formula & symmetry & case & functional & remark & result & measured \\
\hline
CuRh & P$\bar{6}$m2 & +1% biaxial strain in the (0001) plane & SCAN & - & near-Fermi-level density of states (DOS, window half-width ≈ 0.2 eV) 1.016 states/eV per atom; mean carrier speed at the Fermi energy 3.621 10⁵ m/s; near-E$_F$ spin polarization -41.28 %; maximum site-projected spin moment 0.479 μB; strain energy E$_s$ 1.937 meV per atom; mean biaxial stress (tension positive) 4.058 GPa & - \\
Al$_4$NPSb$_2$ & R3m & - & DFT (PBE) & - & near-Fermi-level density of states (DOS, window half-width ≈ 0.2 eV) 0.127 states/eV per atom & - \\
Au$_2$Ge & P6$_3$/mmc & on the lattice of Au2In & DFT (PBEsol) & - & near-Fermi-level density of states (DOS, window half-width ≈ 0.2 eV) 0.308 states/eV per atom & - \\
GaB$_3$N$_2$P$_2$ & Cm & - & PBE+D3(BJ) & - & near-Fermi-level density of states (DOS, window half-width ≈ 0.2 eV) 0.152 states/eV per atom & - \\
SbTaAs$_2$Cl$_2$ & P3m1 & at 8 GPa & DFT (PBE) & - & near-Fermi-level density of states (DOS, window half-width ≈ 0.2 eV) 0.509 states/eV per atom & - \\
VGe$_2$Bi & R3m & - & DFT (PBEsol) & - & near-Fermi-level density of states (DOS, window half-width ≈ 0.2 eV) 0.593 states/eV per atom; mean carrier speed at the Fermi energy 3.196 10⁵ m/s; near-E$_F$ spin polarization -9.66 %; maximum site-projected spin moment 1.709 μB & - \\
Sn$_2$ZnNa$_6$ & C2/m & - & DFT (PBEsol) & - & near-Fermi-level density of states (DOS, window half-width ≈ 0.2 eV) 0.107 states/eV per atom & - \\
SnAgAu$_2$ & P$\bar{6}$m2 & +0.8% biaxial strain in the (0001) plane & r2SCAN+rVV10 & - & near-Fermi-level density of states (DOS, window half-width ≈ 0.2 eV) 0.500 states/eV per atom; mean carrier speed at the Fermi energy 7.720 10⁵ m/s & - \\
NbScC$_2$ & R$\bar{3}$m & -0.5% biaxial strain in the (0001) plane & DFT (PBEsol) & - & near-Fermi-level density of states (DOS, window half-width ≈ 0.2 eV) 0.160 states/eV per atom; mean carrier speed at the Fermi energy 5.402 10⁵ m/s; strain energy E$_s$ 0.935 meV per atom; mean biaxial stress (tension positive) -2.588 GPa & - \\
BiInRh$_2$La & I4mm & - & DFT-LDA & - & near-Fermi-level density of states (DOS, window half-width ≈ 0.2 eV) 0.731 states/eV per atom & - \\
corundum-type titanium(III) oxide & R$\bar{3}$c & +0.5% uniaxial strain along [0001] & DFT (PBE) & doubtful & near-Fermi-level density of states (DOS, window half-width ≈ 0.2 eV) 0.443 states/eV per atom & - \\
CoPt2Ni & Pmmm & -4.5% biaxial strain in the (001) plane, other dimensions held & DFT (PBEsol) & - & near-Fermi-level density of states (DOS, window half-width ≈ 0.2 eV) 1.136 states/eV per atom; mean carrier speed at the Fermi energy 3.287 10⁵ m/s; near-E$_F$ spin polarization -31.23 %; maximum site-projected spin moment 1.815 μB; strain energy E$_s$ 116.1 meV per atom; mean biaxial stress (tension positive) -34.60 GPa & - \\
Ge2C3 & R3m & -3% biaxial strain in the (0001) plane & r2SCAN meta-GGA & doubtful & near-Fermi-level density of states (DOS, window half-width ≈ 0.2 eV) 0.141 states/eV per atom & - \\
Ag$_4$NaSb$_2$ & R$\bar{3}$m & - & rev-vdW-DF2 & - & near-Fermi-level density of states (DOS, window half-width ≈ 0.2 eV) 0.309 states/eV per atom & - \\
Pd$_2$Pt$_2$GeSi$_3$ & Pm & +3% shear strain between [100] and [010] & DFT (PBE) & - & near-Fermi-level density of states (DOS, window half-width ≈ 0.2 eV) 0.259 states/eV per atom & - \\
NiFe & R$\bar{3}$m & - & optB86b-vdW & - & near-Fermi-level density of states (DOS, window half-width ≈ 0.2 eV) 0.937 states/eV per atom; mean carrier speed at the Fermi energy 3.395 10⁵ m/s; near-E$_F$ spin polarization -45.67 %; maximum site-projected spin moment 2.376 μB & NiFe (alloy, Fm-3m): ordered moment = 2.6 μB (for Fe, neutron diffuse scattering) \\
rocksalt indium monotelluride & - & +1% biaxial strain in the (001) plane & revPBE & - & near-Fermi-level density of states (DOS, window half-width ≈ 0.2 eV) 0.443 states/eV per atom & - \\
NbSTe & - & sheet & DFT (PBE) & - & near-Fermi-level density of states (DOS, window half-width ≈ 0.2 eV) 1.142 states/eV per atom; mean in-plane stiffness (2D Young's modulus) 78.47 N/m & - \\
thallium bismuth sulfide & P6$_3$/mmc & on the lattice of TlInS2 & DFT (PBEsol) & - & near-Fermi-level density of states (DOS, window half-width ≈ 0.2 eV) 0.035 states/eV per atom; Hill-averaged shear modulus G$_H$ 25.38 GPa; polycrystalline Young's modulus (Hill) 68.08 GPa; C$_{11}$ 89.20 GPa; C$_{12}$ 56.45 GPa; C$_{13}$ 61.55 GPa & - \\
In$_3$NSb$_2$ & Immm & - & rev-vdW-DF2 & - & near-Fermi-level density of states (DOS, window half-width ≈ 0.2 eV) 0.347 states/eV per atom & - \\
L12 FePt$_3$ & Pm$\bar{3}$m & - & WC & not the ground state & near-Fermi-level density of states (DOS, window half-width ≈ 0.2 eV) 1.084 states/eV per atom; mean carrier speed at the Fermi energy 3.060 10⁵ m/s; near-E$_F$ spin polarization -35.22 %; maximum site-projected spin moment 3.273 μB & ordered moment = 3.3 μB (Cu3Au type, for Fe, atomically ordered, neutron diffraction) \\
Ca2NbSnO6 & Pmm2 & - & WC & - & near-Fermi-level density of states (DOS, window half-width ≈ 0.2 eV) 0.216 states/eV per atom & - \\
RuZrSr$_2$O$_6$ & I4/m & - & DFT (PBEsol) & - & near-Fermi-level density of states (DOS, window half-width ≈ 0.2 eV) 0.270 states/eV per atom; near-E$_F$ spin polarization -96.19 %; maximum site-projected spin moment 1.081 μB & - \\
PdGe$_2$ & I4/mcm & - & DFT (PBE) & - & near-Fermi-level density of states (DOS, window half-width ≈ 0.2 eV) 0.403 states/eV per atom & - \\
zinc germanium nitride & P$\bar{6}$m2 & on the lattice of ZnSiN2 & LDA (VWN) & - & near-Fermi-level density of states (DOS, window half-width ≈ 0.2 eV) 0.276 states/eV per atom; mean carrier speed at the Fermi energy 4.387 10⁵ m/s & - \\
Cr$_2$TaCN$_2$ & Amm2 & - & r2SCAN meta-GGA & - & near-Fermi-level density of states (DOS, window half-width ≈ 0.2 eV) 0.227 states/eV per atom; near-E$_F$ spin polarization 46.95 %; maximum site-projected spin moment 0.641 μB & - \\
Pb$_5$Sn & I$\bar{4}$m2 & at 1 GPa & DFT (PBEsol) & - & near-Fermi-level density of states (DOS, window half-width ≈ 0.2 eV) 0.235 states/eV per atom & - \\
anti-CdI2-type Ti2O & P-3m1 & -4.5% biaxial strain in the (0001) plane & SCAN & - & near-Fermi-level density of states (DOS, window half-width ≈ 0.2 eV) 0.374 states/eV per atom; mean carrier speed at the Fermi energy 3.841 10⁵ m/s & - \\
Mn$_3$Ge & Pm$\bar{3}$m & - & DFT-LDA & - & near-Fermi-level density of states (DOS, window half-width ≈ 0.2 eV) 1.158 states/eV per atom; mean carrier speed at the Fermi energy 1.896 10⁵ m/s; near-E$_F$ spin polarization 66.32 %; maximum site-projected spin moment 1.562 μB & Mn3Ge (P63/mmc): ordered moment = 2.5 μB (for Mn, roughly, at 100 K, by neutron diffraction, on a powder) \\
TaW3 & Cmmm & - & WC & - & near-Fermi-level density of states (DOS, window half-width ≈ 0.2 eV) 0.379 states/eV per atom; mean carrier speed at the Fermi energy 7.524 10⁵ m/s & - \\
CoSc$_3$C$_4$ & Immm & - & DFT-LDA & - & near-Fermi-level density of states (DOS, window half-width ≈ 0.2 eV) 0.397 states/eV per atom & - \\
TiMoTe$_4$ & P4/mmm & - & WC & - & near-Fermi-level density of states (DOS, window half-width ≈ 0.2 eV) 1.126 states/eV per atom; near-E$_F$ spin polarization 3.62 %; maximum site-projected spin moment 1.273 μB & - \\